Computed values

1. rocksalt SrS (Fm-3m): PBEsol, at 300 K with vibrations V(300 K) from PBEsol including phonons 26.96 Å3/atom [observed: volume 27.27 Å³/atom (diffraction)]
2. Lu2SnC (P63/mmc): PBEsol, at 300 K with vibrations V(300 K) from PBEsol including phonons 20.17 Å3/atom
3. GaCu₄Lu (F-43m): PBEsol, at 300 K with vibrations V(300 K) from PBEsol including phonons 14.13 Å3/atom
4. Ga₃Pd₅ (Cmmm): PBEsol, at 300 K with vibrations V(300 K) from PBEsol including phonons 14.52 Å3/atom [observed: Ga3Pd5 (Pbam): volume 14.35 Å³/atom (diffraction)]
5. NiSi2AsP2 (Imm2): PBEsol, at 300 K with vibrations V(300 K) from PBEsol including phonons 17.94 Å3/atom
6. NbNiB2 (Pnma): PBEsol, at 300 K with vibrations V(300 K) from PBEsol including phonons 9.54 Å3/atom
7. B2 ZnHo: PBEsol, at 300 K with vibrations V(300 K) from PBEsol including phonons 21.45 Å3/atom [observed: volume 22.33 Å³/atom (diffraction)]
8. AlMoSi (Fdd2): PBEsol, at 300 K with vibrations V(300 K) from PBEsol including phonons 14.20 Å3/atom
9. PtPdNb (Imm2): PBEsol, at 300 K with vibrations V(300 K) from PBEsol including phonons 15.51 Å3/atom
10. DyScCuAg3 (P4mm): PBEsol, at 300 K with vibrations V(300 K) from PBEsol including phonons 18.56 Å3/atom
11. CaSeO2 (P1): PBEsol, at 300 K with vibrations V(300 K) from PBEsol including phonons 16.48 Å3/atom
12. Al₂La₂I (P6₃/mmc): PBEsol, at 300 K with vibrations V(300 K) from PBEsol including phonons 28.76 Å3/atom [observed: volume 29.14 Å³/atom (diffraction)]
13. Heusler SnNi₂Lu (Fm-3m): PBEsol, at 300 K with vibrations V(300 K) from PBEsol including phonons 15.90 Å3/atom [observed: volume 15.97 Å³/atom (diffraction)]
14. ordered Ga₀.₂₅Al₀.₇₅ (Pm-3m): PBEsol, at 300 K with vibrations V(300 K) from PBEsol including phonons 16.79 Å3/atom
15. NaSbTe₂ (R-3m): PBEsol, at 300 K with vibrations V(300 K) from PBEsol including phonons 31.54 Å3/atom
16. L12 Ir₃Pa: PBEsol, at 300 K with vibrations V(300 K) from PBEsol including phonons 16.55 Å3/atom [observed: volume 16.57 Å³/atom (diffraction)]
17. NaTi3N4 (C2/m): PBEsol, at 300 K with vibrations V(300 K) from PBEsol including phonons 9.86 Å3/atom
18. BaNb2O6 (P-3): PBEsol, at 300 K with vibrations V(300 K) from PBEsol including phonons 15.48 Å3/atom [observed: BaNb2O6 (P21/c): volume 13.86 Å³/atom (diffraction)]
19. Al₃Mo₂Zr₃B (P6₃/mcm): PBEsol, at 300 K with vibrations V(300 K) from PBEsol including phonons 16.45 Å3/atom